Q: What does revTPSS give for YAB (YAB)?
A: The longitudinal wave velocity vl is 9.07 km s⁻¹, the transverse acoustic velocity is 4.74 km s⁻¹ and the Debye temperature is 746 K.
Experimentally, it has a Debye temperature of 820 K (calorimetric, approximate value, from 1.5-25 K data, specific heat).

Q: What does B3LYP give for CuSO4·5H2O (space group P-1)?
A: The E_form is -1.07 eV atom⁻¹.
When CuSO4·5H2O (P-1) is measured, the formation enthalpy is -2280 kJ/mol for CuSO4(H2O)5, or -1.125 eV/atom (triclinic).

Q: What does optB86b-vdW give for BaMnO3 (space group P63mc)?
A: The E_form is -2.54 eV atom⁻¹.

Task: estimate the r2SCAN+rVV10 result for B6P (space group R-3m).
Answer: cohesive energy E_coh 6.23 eV atom⁻¹

Task: estimate the HSEsol result for Ag2CrO4 (space group Pnma).
Answer: lattice constant a 10.007 Å, lattice parameter b 6.881 Å and lattice constant c 5.514 Å
In experiments on Ag2CrO4 (Pnma), a = 10.065, b = 7.013, c = 5.538 Å (powder X-ray diffraction, on the paper's own axes).

Task: estimate the rev-vdW-DF2 result for Pb7O4(BO3)Br3 (space group C2/c).
Answer: V/N 21.7 Å^3/atom
In the lab, it shows a volume of 21.17 Å³/atom (293 K, diffraction).

Q: What does HSE06+D3 give for γ′-trinickel aluminide (space group Pm-3m)?
A: The lattice constant a is 3.489 Å.
Experiment gives it a = 3.57 Å (L1_2 (γ'), 298 K, stoichiometric).

Q: What does r2SCAN+rVV10 give for alpha-beryllium sulfate?
A: The calculated direct band gap is 8.14 eV.

Q: What does vdW-DF-cx give for pyrite-type manganese disulfide?
A: The E_form is -0.61 eV atom⁻¹.
As measured, it has a formation enthalpy of -223.9 kJ/mol (298 K).

Task: estimate the HSE06 hybrid DFT result for Ce3Ga3Ge2O10S3 (space group P-62c).
Answer: V/N 15.7 Å^3/atom

Task: estimate the HSE06 hybrid DFT result for B1 rubidium bromide (structure from r2SCAN with the rVV10 vdW correction).
Answer: calculated VBM–CBM gap 5.53 eV
Measurements on it find a band gap of 7.2 eV (rock salt, mostly low-temperature values).

Task: estimate the PBE+D3 result for NdPO4 (space group P21/c).
Answer: lattice constant a 6.422 Å, lattice parameter b 6.995 Å, lattice constant c 8.162 Å and β 126.14 °
As measured, it has b = 6.956 Å (powder X-ray diffraction, on the paper's own axes).

Task: estimate the r2SCAN0 result for ceria (CeO2).
Answer: lattice constant a 5.389 Å
In the lab, it shows a = 5.415 Å (fluorite, ceramic, XRD).

Q: What does r2SCANh give for zinc blende copper(I) chloride?
A: The calculated direct band gap is 1.90 eV.
Experimentally, it has a band gap of 3.4 eV.

Task: estimate the DFT (PBE) result for Sr(NO3)2 (space group Pa-3).
Answer: isotropic modulus of rigidity 10.5 GPa, isotropic Young's modulus 28.0 GPa, Poisson coefficient ν in the isotropic approximation 0.338, stiffness matrix element C11 38.1 GPa, stiffness matrix element C12 24.3 GPa and stiffness matrix element C13 24.3 GPa
Experiment gives it a shear modulus of 11.5 GPa (293 K, Hill average of single-crystal elastic constants), a Young's modulus of 30.9 GPa (293 K, Hill average of single-crystal elastic constants), a Poisson's ratio of 0.302 (298 K, Hill average of single-crystal elastic constants), a C11 of 42.55 GPa (293 K, ultrasonic) and a C12 of 29.2 GPa (at 293 K).

Q: What does HSE06+D3 give for rutile germanium dioxide?
A: The V/N is 9.1 Å^3/atom.
In the lab, GeO2 (P42/mnm) shows a volume of 9.22 Å³/atom (diffraction).

Task: estimate the r2SCANh result for klockmannite CuSe (space group P63/mmc).
Answer: V/N 19.9 Å^3/atom
In the lab, it shows a volume of 19.31 Å³/atom (diffraction).

Q: What does DFT (PBE) give for UAs2 (space group P4/nmm)?
A: The lattice constant a is 3.967 Å and the lattice constant c is 8.075 Å.
In experiments on UAs2 (P4/nmm), a = 3.962, c = 8.132 Å (Cu2Sb type).

Q: What does r2SCAN+U give for Fe2BP3O12 (space group P63/m) (remark: in its own antiferromagnetic order)?
A: The total magnetic moment per atom is 0.00 Bohr magnetons per atom.

Q: What does r2SCAN0 give for baryte (barium sulfate)?
A: The K0 is 60 GPa.
As measured, it has a bulk modulus of 58.2 GPa (barite, single crystal, 298 K, adiabatic).

Task: estimate the RPBE result for haydeeite (Cu3Mg(OH)6Cl2) (remark: in its own antiferromagnetic order).
Answer: total magnetic moment per atom 0.00 Bohr magnetons per atom

Task: estimate the DFT (PBE) result for filled skutterudite CeFe4P12.
Answer: lattice constant a 7.790 Å
In experiments on it, a = 7.791 Å (single crystal, 300 K, synchrotron X-ray azimuthal scan).

Q: What does r2SCAN+D3 give for phosphoric acid (space group P21/c)?
A: The lattice constant a is 5.661 Å, the lattice parameter b is 4.758 Å, the lattice constant c is 11.397 Å and the β is 94.84 °.

Q: What does B3LYP give for α-gadolinium?
A: The K0 is 38 GPa.
When Gd (P63/mmc) is measured, the bulk modulus is 37 GPa (hcp, isothermal).